Simulation summary

1. orthorhombic Cd1 Cl4 Mn1 in Fdd2: r2SCAN+U+rVV10 density 3.68 g/cm³, energy above competing phases 17 meV/atom
2. monoclinic As3 Bi1 Mn2 Sr2 in Pm: r²SCAN density 5.95 g/cm³, energy above competing phases 21 meV/atom, cohesive energy 3.50 eV/atom
3. hexagonal Li1 Ni1 Si1 in P6_3/mmc: r²SCAN net magnetic moment 0.00 μB/atom
4. monoclinic F4 O4 P2 Sr1 in C2/c: r²SCAN density 3.63 g/cm³, energy above competing phases 21 meV/atom, cohesive energy 5.02 eV/atom
5. orthorhombic F4 Mn1 Na2 in Pbam: r2SCAN+U (remark: the magnetic order is undecided) net magnetic moment 0.00 μB/atom
6. tetragonal Ca1 Cu1 F4 in I4/mcm: r2SCAN+rVV10 volume 12.3 Å³/atom; vs experiment: volume = 12.43 Å³/atom (diffraction)
7. orthorhombic Li1 S2 Tl1 in Pna2_1: r2SCANh formation energy -0.78 eV/atom
8. BaScO2F in P4/mmm: r²SCAN volume 14.4 Å³/atom
9. orthorhombic N8 Na4 Si5 in P2_12_12: r²SCAN formation energy -1.05 eV/atom
10. triclinic FeOCl·H2O in P-1: r2SCAN+rVV10 density 3.05 g/cm³, energy above competing phases 30 meV/atom, cohesive energy 4.02 eV/atom
11. L12 VIr3: r²SCAN volume 13.8 Å³/atom; vs experiment: volume = 13.85 Å³/atom (diffraction)
12. cubic B1 Hf1 Lu1 Ru6 in F-43m: r²SCAN net magnetic moment 0.00 μB/atom
13. K2Os2O3F9 in R3: r2SCAN+rVV10 theoretical band gap 1.90 eV
14. orthorhombic Ga1 Ge5 Mn6 Tm1 in Cmm2: r²SCAN (remark: 4f moments left out) largest atomic moment 3.18 μB, magnetisation 0.00 T, size of the spin polarisation at Fermi level 0.0 %, lead of parallel spins over the best other order -24 meV per magnetic atom
15. orthorhombic Cd1 Cr2 S3 Se1 in Imm2: r²SCAN largest atomic moment 2.83 μB, magnetisation 0.50 T, lead of parallel spins over the best other order 8 meV per magnetic atom
16. tetragonal As2 Np1 Rh2 in P4/nmm: PBE volume 18.0 Å³/atom
17. monoclinic ordered MgSn0.5Si0.5P2 in Pm: r2SCANh net magnetic moment 0.00 μB/atom
18. hexagonal Au1 Ba2 Li1 P2 in P-6m2: r2SCAN+rVV10 volume 25.2 Å³/atom
19. monoclinic I7 K2 Tl3 in P2/m: r2SCAN+rVV10 volume 44.2 Å³/atom
20. orthorhombic Cl2 Hg1 in Pnma: DD-r2SCANH with spin-orbit coupling theoretical band gap 5.29 eV; vs experiment: band gap = 4.4 eV
21. tetragonal Al3 Ca2 Mn5 in I4/mmm: r²SCAN gain of a non-collinear order over the lowest collinear one 43.0 meV per magnetic atom, gain of a non-collinear order with the crystal held 35.5 meV per magnetic atom, gain of a non-coplanar order over the lowest flat or collinear one 0.0 meV per magnetic atom, gain of the lowest order found, collinear or not, over the try's own 43.0 meV per magnetic atom, angle between the nearest spins that lie on no one line 136 °, net moment per magnetic atom with spins free to turn 1.46 μB
22. LaCrOS2 in Pnma: PBE largest atomic moment 2.35 μB, magnetisation 0.39 T, lead of parallel spins over the best other order 1 meV per magnetic atom
23. Li2ThN2 in P-3m1: r²SCAN theoretical band gap 2.62 eV
24. trigonal F6 Ni1 Tc1 in P-31c: r2SCAN+U theoretical least direct gap 3.38 eV
25. RbIrTcF6 in F-43m, transition: Néel: r2SCAN fit to orders Curie-Weiss temperature by the fit to orders -94 K, magnon bandwidth by the fit to orders 11 meV
26. triclinic Cl1 Pd1 Se1 in P-1: HSE06 theoretical band gap 1.71 eV
27. InVMoO7 in P63: r²SCAN volume 19.0 Å³/atom
28. CsSbF6 in Fm-3m: r²SCAN formation energy -2.77 eV/atom
29. cubic Bi1 Rh1 Sc1 in F-43m: r²SCAN formation energy -0.79 eV/atom
30. NiI2 in Pnnm: r2SCAN+rVV10 formation energy -0.25 eV/atom; vs experiment: NiI2 (R-3m): formation enthalpy = -96.42 kJ/mol, or -0.3331 eV/atom (298.15 K, value selected in a critical review of measurements)
31. orthorhombic Os2 Si2 Ta1 Zr1 in Pmn2_1: PBE formation energy -0.69 eV/atom
32. RuNbO4 in Cmmm: r²SCAN theoretical band gap 0.00 eV